First-principles data

IrCu (R-3m) by PET-OMAD-S (machine-learned potential) (remark: without LO-TO splitting) → top optical phonon 251 cm-1
WMoRu2 (P4/mmm) by PET-OMAD-S (machine-learned potential) (remark: without LO-TO splitting) → top optical phonon 220 cm-1
Zn2Zr6P (P-62m, hexagonal) by PET-MAD-S 1.6 (machine-learned potential) (remark: without LO-TO splitting) → top optical phonon 371 cm-1
PtNi (R-3m, rhombohedral), (10-10) plane strained biaxially by +2.25%, remaining dimensions unchanged by PBEsol (remark: without LO-TO splitting) → top optical phonon 227 cm-1
In2ScGaN4 (R3m) by PBEsol (remark: without LO-TO splitting) → top optical phonon 604 cm-1
Rh4Fe (I4/m) by HSE06 (remark: not the ground state; without LO-TO splitting) → top optical phonon 239 cm-1
MoTa2Se4Te2 (P3m1, trigonal), [11-20] axis strained uniaxially by -1.2% by r2SCAN+rVV10 (remark: without LO-TO splitting) → top optical phonon 294 cm-1
titanium cobalt antimonide (TiCoSb) (P4/nmm, tetragonal) by r2SCAN (remark: without LO-TO splitting) → top optical phonon 267 cm-1; vs experiment: TiCoSb (half-Heusler, F-43m): highest zone-centre phonon 264 cm⁻¹ (300 K, Raman spectroscopy)
Zn2CuMg (P63/mmc, hexagonal) by PBEsol (remark: without LO-TO splitting) → top optical phonon 285 cm-1
NbIrPb (F-43m) by LDA (remark: without LO-TO splitting) → top optical phonon 186 cm-1
CrHfN (P4/nmm, tetragonal) by r2SCAN (remark: without LO-TO splitting) → top optical phonon 566 cm-1
Sc2HgSe2Te2 (C2, monoclinic), under biaxial strain of +1.5% in the (001) plane by r2SCAN (remark: without LO-TO splitting) → top optical phonon 276 cm-1